Calculated properties

- BeZn2S2Se (space group Imm2), (010) surface plane, 16.7 Å thick film: DFT-PBEsol ionization potential (IP) 5.83 eV
- Rh2Cu3Al5 (space group Cm): MACE-MPA-0 (machine-learned potential) lowest zone-centre optic mode frequency (negative when imaginary) 87.80 cm⁻¹
- HfZrTi2O8 (space group Imm2), Bi substituting for Ti (site 2 of 2), 1 in 6: revTPSS (remark: doubtful) total spin moment per cell 0.333 Bohr magnetons, maximum local spin moment 0.055 Bohr magnetons
- SnGeSb2Te5 (space group Cm), (010) surface plane, 9.1 Å thick film: DFT-PBEsol mean NN distance 2.862 Å, z_max − z_min of the slab's atomic positions 6.747 Å, minimum interatomic distance 2.721 Å
- rocksalt PbSe, neutral selenium vacancy (V(Se)), supercell size: 32 atoms, chemical potential limit: Se-rich: DFT-r2SCAN E_f 2.57 eV
- Y6Sc4InGaN12 (space group C2/m): DFT-r2SCAN calculated E_gap 0.88 eV
- HfSiO4 (space group Pmma): DFT-PBE formation energy per atom -2.98 eV atom⁻¹ [measured: HfSiO4 (I41/amd): formation enthalpy -2050 kJ/mol, or -3.542 eV/atom (powder, 298 K, drop solution calorimetry)]
- Ta3TiC4 (space group Pm-3m), neutral titanium-on-tantalum antisite defect (Ti(Ta)), 32-atom cell, μi = μi(pure element): BLYP (remark: doubtful: it includes the strain energy of another functional's geometry) E_f -0.99 eV
- Ge3Si2C (space group P3m1), neutral carbon vacancy (V(C)), supercell of 24 atoms: DFT-r2SCAN density of states within about 0.4 eV of the Fermi energy 0.178 states/eV per atom
- Pt2GeSi (space group P21/m), (010) surface, 5.5 Å film: PET-OMAD-S (machine-learned potential) E_surf 1.48 J/m2
- Ni, slab model of the (111) surface, thickness ≈ 10 Å, Au substituted for the outermost Ni: DFT-PBEsol density of states within about 0.2 eV of the Fermi energy 1.206 states/eV per atom, spin polarization near the Fermi level -72.98 %, maximum local spin moment 0.743 Bohr magnetons
- ZrPtS2Se2 (space group P3m1), bromine substitutional on sulfur (Br(S)) (next to 3 Zr), sublattice concentration 1/8: rev-vdW-DF2 density of states within about 0.4 eV of the Fermi energy 0.212 states/eV per atom
- Ti2Pt2GeSi (space group R3m), neutral germanium vacancy (V(Ge)), supercell of 24 atoms: DFT-PBEsol average outward breathing displacement of the defect's nearest neighbours 0.030 Å, maximum host-atom displacement 0.061 Å
- InAlS3 (space group R3c), (11-20) surface, 6.3 Å film: PBE0@PBE electron affinity (EA) 4.22 eV
- rutile TiO2, nitrogen substitutional on oxygen (N(O)), sublattice concentration 1/16: DFT-PBE total spin moment per cell 1 Bohr magnetons, maximum local spin moment 0.800 Bohr magnetons
- Nb, (001) surface plane, 14.7 Å thick film: WC (remark: doubtful: it includes the strain energy of another functional's geometry) E_surf 2.62 J/m2 [measured: Nb (Im-3m): mean surface energy 2.1 J/m² (high temperature, printed temperature unit doubtful)]